Calculated properties

| formula | space group | case | measured | method | remark | result |
|---|---|---|---|---|---|---|
| sphalerite-type CdTe | - | under 2 GPa pressure | CdTe (F-43m) at ambient pressure: band gap = 1.44 eV | GGA-PBE | - | calculated E$_{gap}$ 0.7 eV |
| MgO | Fm$\bar{3}$m, no. 225 | (110) biaxial strain, ε = +2% | unstrained MgO (Fm-3m): volume = 9.34 Å³/atom (296 K, diffraction) | GGA-PBEsol | - | mean atomic volume 10 Å³ per atom |
| cubic Mg$_{2}$Sn | - | - | - | r²SCAN | - | softest optical mode frequency at q = 0 (negative if unstable) 193.4 cm-1 |
| wurtzite BP | - | - | BP (zinc blende, F-43m): highest zone-centre phonon = 794 cm⁻¹ (300 K, Raman scattering) | GFN1-xTB (tight binding) | without LO-TO splitting | highest-frequency Γ mode without LO–TO splitting 789 cm-1 |
| face-centered cubic Pb | - | - | volume = 30.33 Å³/atom (diffraction) | PET-OMAD-S (machine-learned potential) | - | mean atomic volume 30 Å³ per atom |
| B2 AlPt | Pm-3m | - | - | revPBE | doubtful | Fermi velocity averaged over the Fermi surface 10.06 10⁵ m/s |
| NaNCO | R3m, no. 160 | under 5 GPa pressure | - | GGA-PBEsol | - | reciprocal of the direction-averaged inverse hole effective mass 2.026 m₀; stiffness matrix element C11 58.13 GPa; stiffness matrix element C12 35.10 GPa; stiffness matrix element C13 47.61 GPa; stiffness matrix element C33 153.5 GPa |
| RhPtCu$_{2}$ | P4/mmm, no. 123 | - | - | r²SCAN | - | electronic density of states near the Fermi level (within about 0.2 eV) 0.901 states/eV per atom; Fermi velocity averaged over the Fermi surface 3.155 10⁵ m/s; spin polarization near E$_{F}$ -66.78 %; highest spin magnetic moment among all atomic sites 0.941 μ_B |
| Ga$_{2}$AlSb$_{3}$ | I$\bar{4}$m2, no. 119 | - | - | HSE06@PBE | - | calculated E$_{gap}$ 1.0 eV |
| SrCd$_{3}$O$_{4}$ | Pm$\bar{3}$m, no. 221 | - | - | GGA-PBEsol | - | calculated E$_{gap}$ 0.0 eV |
| rutile SnO2 | P42/mnm | -1% uniaxial strain along [001] | unstrained SnO2 (rutile, P42/mnm): highest zone-centre phonon = 779.5 cm⁻¹ (powder, 80 K, Raman spectroscopy) | rigid-ion Morse (force field) | without LO-TO splitting | highest-frequency Γ mode without LO–TO splitting 860 cm-1 |
| MgAl$_{2}$GeN$_{4}$ | I$\bar{4}$, no. 82 | - | - | GGA-PBEsol | - | mean atomic volume 11 Å³ per atom |
| CaCN$_{2}$ | R$\bar{3}$m, no. 166 | - | formation enthalpy = -83.8 kcal/mol (298 K) | LDA | - | E$_{f}$ -1.2 eV/atom |
| Si$_{2}$N | P4$_{2}$/mnm, no. 136 | - | - | GGA-PBE | - | electronic density of states near the Fermi level (within about 0.2 eV) 0.255 states/eV per atom |
| CsCl-type MgPd | - | (001) biaxial strain, ε$_{∥}$ = +2%, ε$_{⊥}$ = 0 | - | EAM (force field) | - | energy relative to the unstrained structure 8.070 meV/atom; half-trace of the in-plane stress tensor (compression negative) 3.368 GPa |
| ZrPtSi | Pnma, no. 62 | - | - | HSE03 | - | calculated E$_{gap}$ 0.0 eV |
| rock-salt LiF | - | ε_[001] = +1.5%, uniaxial | - | WC | doubtful | reciprocal of the direction-averaged inverse hole effective mass 2.260 m₀ |
| CsCl-type LaTl | Pm-3m | - | volume = 30.49 Å³/atom (diffraction) | PET-OMAD-S (machine-learned potential) | - | mean atomic volume 30 Å³ per atom |
| Tl$_{3}$TaSe$_{4}$ | I$\bar{4}$3m, no. 217 | keeping the Tl$_{3}$TaS$_{4}$ lattice | - | GGA-PBEsol | - | calculated E$_{gap}$ 1.7 eV |
| chalcopyrite LiInTe2 | I-42d | - | - | GGA-PBEsol | doubtful: differences from other cells or methods may come from unequal k-meshes, smearings or other settings | orientation-averaged linear thermal expansion coefficient α$_{L}$(300 K) 7.822 ppm/K; Gruneisen gamma at 300 K 0.506 |
| fcc Cu | - | - | Poisson's ratio = 0.34 (fcc, 298 K), longitudinal speed of sound = 4760 m/s (298 K, annealed), transverse speed of sound = 2325 m/s (298 K, annealed), Debye temperature = 315 K (fcc, 298 K) | GGA-PBE | - | ν$_{H}$ 0.339; aggregate compressional wave velocity V$_{P}$ 4.840 km/s; transverse elastic wave velocity in the polycrystal 2.389 km/s; Debye characteristic temperature from elastic data 348.0 K |
| NaMgAs | P4/nmm, no. 129 | - | - | GGA-PBEsol | without LO-TO splitting | highest-frequency Γ mode without LO–TO splitting 310 cm-1 |
| B2 MgAg | Pm-3m | - | - | PBE+D4 | without LO-TO splitting | highest-frequency Γ mode without LO–TO splitting 209 cm-1 |
| rock-salt ScN | Fm-3m | - | - | GGA-PBE | - | electronic density of states near the Fermi level (within about 0.4 eV) 0.036 states/eV per atom |